Computed values

compound	space group	case	functional	remark	result	experimental value
trigonal RbInMo$_{2}$O$_{8}$	P$\bar{3}$m1	-	r²SCAN	-	volume 18.8 Å³ per atom	volume 18.62 Å³/atom (diffraction)
cubic Ba$_{24}$W$_{7}$SeO$_{48}$	Fm$\bar{3}$m	-	HSE	-	formation energy -2.55 eV per atom	-
Zr4CuO2	Cmcm	(130) surface	r²SCAN	-	surface energy 1.62 J/m²	-
Sr2Ti3O8	C2/m	start: r²SCAN	G0W0 from r²SCAN	-	least direct gap by G0W0 from r2SCAN 5.18 eV; excess of the least direct gap over the band gap by G0W0 from r2SCAN 0.18 eV	-
triclinic LaNi$_{4}$Sb$_{3}$O$_{12}$(11$\bar{1}$)	P1	-	r²SCAN	-	surface energy 1.10 J/m²	-
Ta11V4	P42/mnm	(201) surface	r²SCAN	-	surface energy 2.88 J/m²	-
K2PtCl6-type Tl$_{2}$ZrCl$_{6}$	-	neutral vacancy on the Zr sublattice (VZr)	r²SCAN+rVV10	-	change of the net moment by a vacancy 0.00 μB	-
SrRuGe	P4/nmm	-	r²SCAN	-	net magnetic moment 0.00 μB per atom	-
triclinic NiGa$_{7}$Al$_{8}$Sb$_{16}$	P1	-	GGA-PBEsol	-	shear modulus 19 GPa; Young's modulus 50 GPa	-
NdSiS3	P21/c	-	HSE	4f levels left out	calculated band gap 3.04 eV	-
wurtzite-derived Mg$_{2}$SbN$_{3}$	Cmc2$_{1}$	-	r²SCAN	-	density 4.35 g/cm³; energy above competing phases -14 meV/atom; cohesive energy 3.92 eV/atom	-
monoclinic Ba$_{2}$Ni$_{5}$Ge$_{4}$	C2/m	-	r²SCAN	-	volume 19.1 Å³ per atom	-
orthorhombic Ag$_{8}$MnSn$_{3}$Te$_{4}$S$_{8}$	Fmm2	-	r²SCAN+rVV10	the magnetic order is undecided	net magnetic moment 0.12 μB per atom	-
orthorhombic Ca$_{5}$In$_{2}$Bi$_{6}$	Pbam	-	r²SCAN+rVV10	-	shear modulus 22 GPa; Young's modulus 55 GPa	-
tetragonal Sr$_{8}$InAl$_{11}$O$_{24}$Se$_{2}$	P$\bar{4}$	-	HSE	-	calculated band gap 3.89 eV	-
triclinic Cu$_{16}$CoMo$_{7}$O$_{32}$	P1	-	r²SCAN	-	volume 12.8 Å³ per atom	-
orthorhombic ordered Mg$_{0.75}$Zn$_{0.25}$Te	Pmn2$_{1}$	-	r²SCAN+rVV10	-	formation energy -0.89 eV per atom	-
tetragonal Au$_{4}$Al	I4/m	-	r²SCAN	-	net magnetic moment 0.00 μB per atom	-
tetragonal HoMnO$_{4}$	I4$_{1}$/amd	-	r²SCAN+rVV10	4f moments left out	largest atomic moment 1.44 μB; magnetisation 0.00 T; lead of parallel spins over the best other order -10 meV per magnetic atom	-
chalcopyrite MgSnAs2	I-42d	(110) surface	r²SCAN	on (110), next to As and Mg	barrier to splitting adsorbed H2 in r2SCAN 1.09 eV; barrier to splitting gaseous H2 in r2SCAN 0.984 eV; energy of H2's fragments side by side in r2SCAN 0.77 eV; transition-state energy for splitting H2 in r2SCAN 0.98 eV	-
tetragonal BaMg$_{6}$Ge$_{2}$	P4/mmm	compare: mixture	LDA	-	volume in LDA 22.62 Å³ per atom; formation energy in LDA -0.291 eV per atom	-
tetragonal Cu$_{2}$BeGeTe$_{4}$	I$\bar{4}$	-	r²SCAN	-	shear modulus 31 GPa; Young's modulus 79 GPa	-
orthorhombic La$_{3}$SbO$_{7}$	Cmcm	-	r²SCANh	-	volume 14.9 Å³ per atom	-
rhombohedral Ni$_{2}$InSbO$_{6}$	R3	-	r²SCAN	-	density 6.77 g/cm³; cohesive energy 4.63 eV/atom	-